formula, space group, method, ε_elec from r2SCAN, measured
γ-diindium triselenide, P61, r2SCAN meta-GGA, 6.81, In2Se3 (phase not stated): electronic permittivity = 9.53
rhombohedral LaFe6Pt2InSb24, R-3, r2SCAN meta-GGA, 30.29, -
tetragonal ZnBeS2, I-42d, r2SCAN meta-GGA, 5.24, -
rhombohedral Cs3As4P3, R3, r2SCAN meta-GGA, 4.91, -
hexagonal KZnAs, P63/mmc, r2SCAN meta-GGA, 8.27, -
Li5TaO5, C2/m, r2SCAN meta-GGA, 3.39, -
tetragonal Li2O (lithia), I41/amd, r2SCAN meta-GGA, 2.63, Li2O (Fm-3m): electronic permittivity = 2.68 (infrared reflectivity)
Tl5IBr8, I-4, r2SCAN meta-GGA, 5.41, -